First-principles data

FeCl2 (R-3m, rhombohedral), atomically thin sheet, 3L; PBEsol; DOS near E_F (about ±0.2 eV) 0.854 states/eV per atom; spin polarisation in the vicinity of the Fermi level -100 %; maximum site-projected spin moment 3.403 Bohr magnetons
CdCl2 (R-3m, rhombohedral); rVV10; cell volume per atom 25.0 Å3/atom [observed: volume 24.94 Å³/atom (diffraction)]
ordered Sn0.25Si0.5Ge0.25 (Cm, monoclinic); PBE; cell volume per atom 24.9 Å3/atom
Ni2CoPtSi4 (Pm, monoclinic); PBEsol; cell volume per atom 12.5 Å3/atom
HfSiC2 (R3m), (11-20) surface, 6.6 Å film; PBEsol; ionisation energy 3.81 eV
NiCo3Si2 (P21/m, monoclinic), (010) slab, film 7.3 angstroms in thickness; LDA; workfunction 5.19 eV
BiSbTe3 (Pmc21, orthorhombic), neutral Bi monovacancy (V(Bi)) (site 2 of 2), 40 atoms per supercell, pure elements as reference; PBE+D3 (remark: doubtful: it includes the strain energy of another functional's geometry); defect formation energy 1.49 eV
ordered Sc0.5Al0.5N (P4/mmm, tetragonal), (110) slab, film 8.6 angstroms in thickness; PBEsol; electron affinity 2.39 eV
gamma-AlTi, (110) slab, film 6.0 angstroms in thickness; r²SCAN; DOS near E_F (about ±0.2 eV) 1.148 states/eV per atom
WMoTe4 (Cm), sheet, 2 layers; PBE+D3(BJ) (remark: doubtful); electron affinity 3.73 eV
InP (I-4m2, tetragonal), neutral Li interstitial (Li(i)), (001) biaxial strain ε = +2%, 32-atom cell, In-rich limit; LAK (remark: doubtful: it includes the strain energy of another functional's geometry); defect formation energy 0.59 eV
Be3CdS2Te2 (R3m); PBE; cell volume per atom 21.4 Å3/atom